Cu2 Hg1 Sb1 Se4 (I$\bar{4}$2m); DFT-HSE06; calculated band gap: 0.00 eV
Al1 Ga1 Te2 (P4/nmm), (2,2) superlattice; DFT-HSE06; calculated band gap: 0.00 eV
H1 O3 Rb1 S1 (P$\bar{1}$); AM05; calculated band gap: 4.90 eV
Pb2Bi2S5, sheet, two layers, turned 180°, S over a deeper S; DFT (LDA); calculated band gap: 0.72 eV
ScCo2Al2 (I4/mmm); TASK; calculated band gap: 0.00 eV
orthorhombic PtSi (Pnma); DFT-HSE06; calculated band gap: 0.00 eV; vs expt.: band gap 0 eV (B31, a metal, no gap)
MgSnSi2O6, sheet; DFT-r2SCAN; calculated band gap: 4.21 eV
PbCu2O3 (Pmmn); DFT (LDA); calculated band gap: 0.00 eV
Ta1 Ti1 (Pm$\bar{3}$m), (1,1) superlattice; MS-B86bl; calculated band gap: 0.00 eV
3R-molybdenum(IV) selenide; HSE06+D3(BJ); calculated band gap: 1.39 eV; vs expt.: MoSe2 (R3m): optical gap 1.54 eV (nanostructure, 1 layer, photoluminescence)
As1 Ga2 In2 P2 Sb1 (C2), (1,1) superlattice; DFT-HSE06; calculated band gap: 1.01 eV
Br1 Cl1 Cu2 I2 Na2 (P3m1), (1,1) superlattice; GW (G₀W₀@PBEsol); calculated band gap: 2.51 eV
Cs1 Ga2 K1 Pb2 (P4mm); DFT-HSE06; calculated band gap: 0.00 eV
Nb1 S4 Ta1 (P$\bar{3}$m1), (2,2) superlattice; HSE12s; calculated band gap: 0.00 eV
Ni1 Rh4 (I4/mmm); TM; calculated band gap: 0.00 eV
Co1 Mo1 Ni3 (Cm); DFT-PBEsol; calculated band gap: 0.00 eV